DFT results

With DFT (PBEsol), we obtain for Ge3Pb6C (space group R3m) an atomic volume of 30.7 Å^3/atom. With PET-OMat-S (machine-learned potential), we obtain for tetragonal Cu2InBS4 (space group I-4) an atomic volume of 17.8 Å^3/atom. Calculations on tetragonal SrRhGa6 intermetallic (space group P4/mmm) with WC yield an atomic volume of 19.1 Å^3/atom. Calculations on MgZr3N4 (space group I4/mmm) with r2SCAN+D3(BJ)+SOC yield an atomic volume of 11.5 Å^3/atom. Calculations on tetragonal strontium molybdenum fluoride (SrMoF6) (space group I4/m) with DFT (PBEsol) yield an atomic volume of 20.5 Å^3/atom. Calculations on rhombohedral cadmium beryllium zinc selenide (CdBe2Zn2Se5) (space group R3m) with SevenNet-l3i5 (machine-learned potential) yield an atomic volume of 22.3 Å^3/atom. Calculations on GeSiC (space group P-3m1) with HSE06 hybrid DFT yield an atomic volume of 14.7 Å^3/atom. With DFT (PBEsol), we obtain for hexagonal Ti4C2GeAl (space group P-6m2) an atomic volume of 13.3 Å^3/atom. With r2SCAN meta-GGA, we obtain for IrAg2Co3 (space group P2/m) an atomic volume of 13.9 Å^3/atom. Calculations on trigonal hafnium titanium sulfide (HfTiS4) (space group P-3m1) (+3.6% biaxial strain parallel to (0001)) with r2SCAN+D3(BJ) yield an atomic volume of 21.8 Å^3/atom. With DFT (PBEsol), we obtain for trigonal NaGeO6I (space group P312) an atomic volume of 12.7 Å^3/atom. Calculations on trigonal Hg4SiGe3Te4 (space group P3m1) (-1.5% biaxial strain parallel to (0001)) with PET-OMat-S (machine-learned potential) yield an atomic volume of 29.5 Å^3/atom. With MS0, we obtain for tetragonal lithium copper aluminum selenide (LiCuAl2Se4) (space group I-4) an atomic volume of 22.2 Å^3/atom. Calculations on TaTiC (space group P31m) with r2SCAN+SOC yield an atomic volume of 13.4 Å^3/atom. Calculations on tetragonal chromium(III) nitride (CrN) (space group I4/mmm) with r2SCAN meta-GGA yield an atomic volume of 9.0 Å^3/atom. In the lab, CrN (Fm-3m) shows a volume of 8.92 Å³/atom (diffraction). With rigid-ion Morse (force field), we obtain for monoclinic gadolinium disilicate (Gd2Si2O7) (space group C2/m) (external pressure of 10 GPa) an atomic volume of 12.6 Å^3/atom. Experiment gives Gd2Si2O7 (P-1) at ambient pressure a volume of 12.29 Å³/atom (diffraction). Calculations on monoclinic In2BNP2 (space group Cm) with HSE06 hybrid DFT yield an atomic volume of 16.9 Å^3/atom. Calculations on orthorhombic In2Ga4PAs5 (space group Pmm2) with r2SCAN meta-GGA yield an atomic volume of 24.1 Å^3/atom. Calculations on monoclinic barium copper silver oxide (Ba2Cu3AgO4) (space group C2/m) (external pressure of 3 GPa) with HSE06 hybrid DFT yield an atomic volume of 16.5 Å^3/atom. With DFT (PBEsol), we obtain for trigonal Sn3Ge3Si2 (space group P3m1) an atomic volume of 26.2 Å^3/atom. With PET-MAD-S 1.6+D3(BJ) (machine-learned potential), we obtain for monoclinic Cu2CdSiSSe3 (space group Cm) (uniaxial [100] strain of -0.8%) an atomic volume of 21.1 Å^3/atom. With DFT (PBEsol), we obtain for trigonal cesium tin lead antimonide (Cs4Sn3PbSb4) (space group P3m1) an atomic volume of 40.3 Å^3/atom. With DFT (PBEsol), we obtain for orthorhombic Ge2As2O (space group Cmc2_1) an atomic volume of 21.0 Å^3/atom. With DFT-LDA, we obtain for Ba2TlSbO6 (space group I4/m) an atomic volume of 14.7 Å^3/atom.